LaPdZn (space group Pnma), -2% [001] uniaxial strain by HSE12s → atomic volume 22.0 Å³ per atom
GaNiZr₄ (space group P4/mcc) by PET-OMat-S (machine-learned potential) → lowest q = 0 optical phonon frequency ν_opt (minus sign if imaginary) 87.45 1/cm
silver indium sulfide (space group R-3m), under 8 GPa pressure by HSE06 hybrid DFT → calculated direct gap Eg,dir 0.827 eV [measured: AgInS2 (chalcopyrite, I-42d) at ambient pressure: band gap = 1.91 eV (300 K, direct, unpolarised light, photoconductivity)]
AuFePd₃ (space group Cmcm) by DFT (PBEsol) → B0 193 GPa
Al₂S₂SeTeZn (space group P1), constrained to the ZnGa₂S₂TeSe lattice by DFT (PBEsol) → photon energy at which the absorption coefficient reaches 10 μm⁻¹ 2.997 eV, reflectance at 589 nm 24.71 %, index of refraction at 589 nm 2.977, k (589 nm) 0.005, index of refraction at 193 nm 2.048, k (193 nm) 2.288
As₅B₆Sb (space group Cm) by HSE12s → calculated direct gap Eg,dir 1.673 eV
FeNiPd (space group I4mm) by DFT (PBEsol) (remark: without LO-TO splitting) → highest-frequency Γ mode without LO–TO splitting 280 1/cm
TaMnSe5 (space group P21/m), no spin by DFT-LDA (remark: doubtful: it includes the strain energy of another functional's geometry) → total energy relative to the ferromagnetically initialized calculation -348.8 meV per Mn atom
Au₄CoRu₄ (space group I4/mmm), -1.2% (100) biaxial strain by HSE06 hybrid DFT (remark: doubtful) → strain energy per atom 4.026 meV/atom, average in-plane stress (tensile positive) -3.455 GPa
Sb6CrP2O16 (space group C2) by PBE+U → heat of formation -2.04 eV per atom
C₄H₅ClN₂O₄ (space group P2₁/c), under 4.5 GPa pressure by HSE06+D3 (remark: doubtful) → directionally averaged hole effective mass (harmonic mean) 4.650 m_e
Cd3ZnS4 (space group R-3m) by r2SCAN meta-GGA → ρ 5.728 g/cm^3, mean NN distance 2.661 Å, lattice constant a 3.781 Å, c lattice constant 37.29 Å, ⟨dNN⟩ (Cd site, 6-fold coordination) 2.712 Å
Bi₄O₉Y₂ (space group C2/m) by r2SCAN meta-GGA → atomic volume 15.5 Å³ per atom
bismuth (space group Pnma) by MS1 (remark: doubtful) → DOS within ~0.4 eV of EF 0.473 states/eV per atom
C4N5S3 (space group P-1), at 4 GPa by TM → DOS within ~0.4 eV of EF 0.150 states/eV per atom
β-SnSe (space group Cmcm) by rev-vdW-DF2 → calculated energy gap 0.24 eV [measured: SnSe (orthorhombic GeS type, Pnma): band gap = 0.9 eV]